Simulation summary

PET-OMAD-S (machine-learned potential) predicts that the (11-20) surface of CdHgSTe (space group P3m1) (4.4 Å film) has a surface formation energy of 0.2 J m⁻².

GLLB-SC predicts that 3R-WS2 (space group R3m) has a theoretical band gap E$_{g}$ of 1.5 eV. As measured, it has an optical gap of 2.07 eV (3R).

DFT (PBE) predicts that monoclinic Ge$_{7}$Si (space group #8) has a lattice parameter a of 15.03 angstrom, a b-axis lattice constant of 4.034 angstrom and a cell length c of 6.986 angstrom.

PET-MAD-S 1.6 (machine-learned potential) predicts that the (101) surface of Ni2TlS2 (space group I4/mmm) (7.1 Å film) has a surface formation energy of 0.4 J m⁻².

DFT (PBEsol) predicts that tetragonal Hf$_{4}$N$_{3}$ (space group #139) has an electronic density of states near the Fermi level (within about 0.2 eV) of 0.431 states/eV per atom.

r2SCAN meta-GGA predicts that a neutral Be vacancy defect (v$_{\mathrm{Be}}$) in cubic Be$_{4}$SSe$_{3}$ (space group #215) (64-atom cell) has a total spin magnetic moment of the cell of 1.98 Bohr magnetons and a maximum site-projected spin moment of 0.184 Bohr magnetons.

DFT (PBE) gives the (110) surface of MoCoSi (space group F-43m) (5.9 Å film) a theoretical band gap E$_{g}$ of 0.0 eV.

DFT (PBEsol) predicts that the (11$\bar{2}$0) trigonal Al$_{2}$PSb surface (space group #156) (6.1 Å film) has a surface formation energy of 0.6 J m⁻².

DFT (PBE) predicts that a B atom occupying a C lattice site (B$_{\mathrm{C}}$) (next to 4 Hf, 1 Nb and 1 Ta) in tetragonal C$_{3}$HfNbTa (space group #107) (16.7% B) has a lattice parameter a of 3.225 angstrom, a cell length c of 13.63 angstrom, a mean distance between the dopant and its 6 nearest neighbours of 2.288 angstrom and a relative change in volume per atom of 1.475 %.

DFT (PBE) predicts that elpasolite CrKRb2F6 has a lattice parameter a of 8.968 angstrom. When CrKRb2F6 (Fm-3m) is measured, a = 8.817 Å (diffraction).

DFT (PBE) predicts that the (11$\bar{2}$0) trigonal IrRh$_{2}$ surface (space group #164) (5.4 Å film) has a workfunction of 4.8 eV.

PET-OMAD-S (machine-learned potential) predicts that a neutral P interstitial in TaNbP2 (space group Imm2) (32-atom cell, from the pure elements) has an E$_{f}$ of 3.0 eV.

SevenNet-l3i5 (machine-learned potential) gives a neutral Si vacancy defect (v$_{\mathrm{Si}}$) (site 6 of 9) in rhombohedral CSi$_{9}$ (space group #160) (40-atom cell, C-rich) an E$_{f}$ of 2.3 eV.

DFT-LDA predicts that the (100) monoclinic Fe$_{3}$Ni$_{2}$ surface (space group #12) (11.3 Å film) (remark: doubtful: the cells may differ in a second way, such as a distortion that only some of them made, so their differences needn't come from the stated change) has a workfunction of 4.8 eV.

DFT (PBEsol) gives a neutral Ti vacancy (14-fold site) in ZrTi3Si8 (space group C222) (36-atom cell) a mean radial displacement of the defect's first coordination shell (positive outward) of -0.008 angstrom and a greatest distance moved by any host atom of 0.117 angstrom.

DFT (PBEsol) predicts that the (11-20) surface of Pb2SSe (space group R-3m) (4.2 Å film) has a mean NN distance of 2.725 angstrom, a geometric slab thickness excluding atomic radii of 1.993 angstrom and a minimum interatomic distance of 2.693 angstrom.

PET-MAD-S 1.6+D3(BJ) (machine-learned potential) predicts that trigonal SSeW (space group #156) has a ΔH$_{f}$ of -0.8 eV/atom.

DFT-LDA predicts that an ultrathin sheet of O$_{3}$S$_{2}$SeTiZr has a theoretical band gap E$_{g}$ of 0.4 eV.

SCAN predicts that a P atom occupying a C lattice site (P$_{\mathrm{C}}$) (site 1 of 2) in 4H-CSi (1 in 16) (remark: doubtful: it includes the strain energy of another functional's geometry) has a substitution energy of 3.1 eV.

PET-OMAD-S (machine-learned potential) gives monoclinic Al$_{9}$Ta$_{2}$Ti (space group #12) a Hill-averaged shear modulus G$_{H}$ of 85.89 GPa, a modulus of elasticity (Hill average) of 206.5 GPa, a frequency of the highest optical mode at Γ in the computed cell of 345.3 cm-1, a polycrystalline Poisson's ratio ν (Hill average) of 0.202, a longitudinal sound speed in the polycrystalline material of 6.297 km/s and a v$_{t}$ (polycrystal) of 3.848 km/s.

HSE06 hybrid DFT predicts that the (110) rock-salt PbSe surface (11.0 Å film) has a valence band maximum below the vacuum level of 4.7 eV.

DFT (PBE) gives an Al atom occupying a Si lattice site (Al$_{\mathrm{Si}}$) in trigonal GeN$_{6}$Si$_{2}$Zn$_{3}$ (space group #157) (1 in 6) (remark: doubtful) a total spin magnetic moment of the cell of 0.305 Bohr magnetons and a maximum site-projected spin moment of 0.045 Bohr magnetons.

DFT (PBEsol) gives Y2Re4Si2BC (space group C2/m) an average distance from C to its 2 nearest neighbors of 1.911 angstrom and an average distance from B to its 2 nearest neighbors of 2.062 angstrom.

PBE+D3(BJ) gives a sheet of Hf3Se5Te (space group Cm) (2 layers) a mean NN distance of 2.684 angstrom, a height difference Δz between the highest and lowest atoms of 9.696 angstrom and a mean interlayer d-spacing of 6.247 angstrom.

DFT-LDA predicts that the (100) orthorhombic MgPb surface (space group #51) (8.0 Å film) (remark: doubtful: the k-mesh, or the interpolation on it, may be too coarse) has an electronic density of states near the Fermi level (within about 0.2 eV) of 0.625 states/eV per atom.

DFT (PBEsol) predicts that the (110) surface of NbP (space group I41md) (5.9 Å film) has a workfunction of 3.9 eV.

HSE06 hybrid DFT predicts that an ultrathin sheet of Hf$_{3}$Se$_{8}$Zr has a theoretical band gap E$_{g}$ of 1.3 eV.

DFT (PBEsol) predicts that the (001) γ-CuTi surface (17.8 Å film) has an electronic density of states near the Fermi level (within about 0.2 eV) of 0.985 states/eV per atom.

optB88-vdW gives orthorhombic Al$_{4}$TaTi (space group #38) an electronic density of states near the Fermi level (within about 0.4 eV) of 0.434 states/eV per atom.

DFT (PBE) predicts that In substituting for Mg in KMgScN2 (space group P-4m2) (1 in 8) (remark: doubtful: it includes the strain energy of another functional's geometry) has a substitution energy of 2.5 eV.

r2SCAN meta-GGA predicts that the (001) epsilon-FeSi surface (6.6 Å film) has a theoretical band gap E$_{g}$ of 0.0 eV. As measured, bulk FeSi (P213) has a band gap of 0.06 eV (electrical transport).

r2SCAN meta-GGA gives the (11$\bar{2}$0) trigonal CdO$_{2}$Zn surface (space group #156) (5.1 Å film) a mean NN distance of 1.963 angstrom, a geometric slab thickness excluding atomic radii of 3.618 angstrom and a minimum interatomic distance of 1.865 angstrom.